DFT results

## (12-1) K2ZrTe3 surface (P2_1/c, #14)
r2SCAN+rVV10 results
surface energy: 0.35 J/m²

## Mg16Zr32CN16 (R3m, #160), spin polarisation off
r²SCAN results
calculated band gap: 0.00 eV

## BaMn2O3 (Immm), neutral O vacancy, O-rich
r²SCAN results
formation energy: 5.04 eV

## CaAs (P-62m), (30-34) surface
r2SCAN+rVV10 results
work function: 3.81 eV

## Ti6GaSb (Amm2)
r²SCAN results
density: 5.81 g/cm³
energy above competing phases: 13 meV/atom
cohesive energy: 4.57 eV/atom
states at Fermi level: 0.52 per eV per atom

## LaAg3Au (P2_1/m, #11)
r²SCAN results
formation energy: -0.37 eV per atom

## Ni2SbTe2 (P6_3/mmc, #194)
r2SCAN+rVV10 results
volume: 20.9 Å³ per atom
measured: volume 20.75 Å³/atom (diffraction)

## Ba2MnTiO5 (Ima2, #46), ion: O, by: vacancy, directions: 1
r2SCAN+U (on a learned potential's structures, which DFT didn't relax again where its forces were small, with any size correction from that potential's own relaxations) results
remark: here with no correction for the supercell's size
migration barrier for O by vacancies along the easiest path: 1.06 eV

## CoAl15Ge16O48 (P312, #149)
r²SCAN results
net magnetic moment: 0.00 μB per atom

## Li2SnI6 (P-31m, #162)
r2SCAN+rVV10 results
formation energy: -0.82 eV per atom

## Zn3Al2Se6 (R3, #146)
HSE results
volume: 24.3 Å³ per atom

## (105) Fe5Ni2 surface (I4/mmm, #139)
r²SCAN results
surface energy: 2.42 J/m²

## DyCuIn (P-62m), (11-21) surface
r²SCAN results
surface energy: 1.21 J/m²

## Co8Pt (I4/mmm, #139)
r²SCAN results
shear modulus: 102 GPa
Young's modulus: 262 GPa

## (11-20) CaLaAl surface (P6_3/mmc, #194)
r²SCAN results
surface energy: 0.95 J/m²

## Ba8Zn7Rh(CO3)8F16 (Pm, #6)
r²SCAN results
formation energy: -2.51 eV per atom

## Y2Zr5Ir3 (Cmc21)
r²SCAN results
bulk modulus: 110 GPa

## RuNbO4 (I4_1md, #109)
r2SCAN+rVV10 results
volume: 11.1 Å³ per atom

## Y2Si2O7 (P21/m)
r²SCAN results
net magnetic moment: 0.00 μB per atom

## In4GeS4 (Pa-3, #205)
r2SCAN, averaged at 300 K, over all directions results
mean hole mass: 1.34 mₑ

## Cs2HfO3 (Cmcm, #63)
r²SCAN results
volume: 21.5 Å³ per atom

## Mg8Cd7SnTe4Se12 (P1, #1)
r²SCAN results
electronic permittivity by r2SCAN: 5.69

## Ag2CuTaTe4 (P-42m, #111)
r²SCAN results
energy of the cheapest swap of two unlike atoms: 0.16 eV

## Ge3As2P (C2/m, #12)
derived from HSE06, and from the study of doping limits (r2SCAN+rVV10, against HSE06's band edges) results
span between the two doping limits: 1.22 eV